## gallium(II) sulfide (GaS) (space group R-3m)
DFT-r2SCAN results
calculated widest band gap in the vicinity of the Fermi level: 1.989 eV
calculated ε(lowest unoccupied) − ε(highest occupied): 1.989 eV
measured: GaS (3-layer polytype, R-3m): band gap 2.55 eV (film, room-temperature photoluminescence)

## MgPt3 (space group Cmmm)
r²SCAN+SOC results
electronic DOS in a window of about ±0.4 eV centered on the Fermi energy: 0.626 states/eV per atom

## Ti8CuNi2Pt intermetallic (space group I4/mmm)
DFT-HSE06 results
heat of formation: -0.36 eV atom⁻¹

## MgFe2 intermetallic (space group P63/mmc), (10-10) slab, slab thickness = 4.1 Å
DFT-r2SCAN results
total magnetic moment per atom: 1.83 Bohr magnetons per atom

## molybdenum manganese gallium carbide Mo3MnGa2C2 (space group P3m1)
PET-OMat-S (machine-learned potential) results
K0: 163 GPa

## potassium copper niobium selenide KCu2NbSe4 (space group Pm), substitutional Sb impurity at the Se site (next to 1 Cu and 1 Nb), substitution level 1/16
vdW-DF-cx results
remark: doubtful: it includes the strain energy of another functional's geometry
ΔE_sub: 2.42 eV

## α-magnesium sesquicarbide, substitutional Re impurity at the Mg site, 4.17% Re doping
DFT-r2SCAN results
total spin moment ms of the cell: 1 μB

## Sc2Pt3CuSi4 (space group P-4m2)
DFT-PBEsol results
electronic DOS in a window of about ±0.4 eV centered on the Fermi energy: 0.448 states/eV per atom

## niobium ruthenium phosphide NbRuP (space group Pnma)
r²SCAN+D3(BJ)-ATM results
heat of formation: -0.97 eV atom⁻¹

## MgZn3O4 (space group P21/m), (010) surface, 7.5 Å film
DFT (LDA) results
IP: 5.17 eV

## lanthanum palladium copper germanide La2PdCuGe2 (space group P-6m2), neutral Cu vacancy, 24-atom simulation cell
rev-vdW-DF2 results
electronic DOS in a window of about ±0.4 eV centered on the Fermi energy: 0.656 states/eV per atom

## CaZn3Al intermetallic (space group I4mm), (100) slab, slab thickness = 6.2 Å
DFT-PBEsol results
electron work function: 3.77 eV